Calculated properties

formula & space group & system & functional & remark & computed energy band gap [eV] & measured \\
\hline
F3 Hg1 Na1 & R3c & - & B3PW91 & - & 3.53 & - \\
B1 Ge1 Mn1 & P2$_{1}$/m & - & optPBE-vdW & - & 0.00 & - \\
Al1 As1 S1 Se3 & P1 & under uniaxial strain of +0.8% in the [010] direction & HISS & - & 2.43 & - \\
Ca4 Sn1 Te5 & I4/mmm & pressure: 4.5 GPa & HSE06 & - & 0.78 & - \\
Ir2 Mg1 Sc4 & R$\bar{3}$m & - & HSE03 & - & 0.00 & - \\
B2 RuAl & Pm-3m & -1.6% biaxial strain in the (110) plane & HSE06 & - & 0.00 & unstrained RuAl (Pm-3m): band gap 0 eV (metallic, no gap) \\
Fe1 Pt3 & I4/mmm & -0.75% isotropic strain within the (001) plane & HSE06 & - & 0.00 & - \\
As1 Ga1 In4 N4 & I$\bar{4}$m2 & - & HSE06 & - & 0.00 & - \\
B1 Cu2 In1 Se4 & C2 & - & PBEsol & doubtful: it relaxed to a cell whose proportions differ from the given one's by over 8% & 0.58 & - \\
C$_{4}$H$_{6}$I$_{2}$N$_{2}$Zn & Cmcm & - & vdW-DF3-opt2 & - & 3.64 & - \\
Ag1 F1 La1 Sb1 & P4/nmm & under uniaxial strain of -2% in the [001] direction & HSEsol & doubtful: the gap is so narrow that the bands may be crossed or inverted & 0.14 & - \\
C1 O2 & P4$_{2}$/mnm & pressure: 2 GPa & HSE06+D3 & - & 8.42 & - \\
Cu2 Mg1 S1 Se3 Si1 & Cm & biaxially strained by +1.6% in the (001) plane, cell otherwise fixed & HSE06 & - & 2.08 & - \\
Al5 Ni2 Rh1 & P2 & - & PBEsol+DMFT & - & 0.00 & - \\
MgScAl6 & P4/mmm & +1% biaxial strain in the (001) plane & HSE06 & - & 0.00 & - \\
C$_{38}$H$_{40}$Cl$_{6}$N$_{6}$O$_{2}$S$_{2}$ & P$\bar{1}$ & - & rVV10 & - & 0.63 & - \\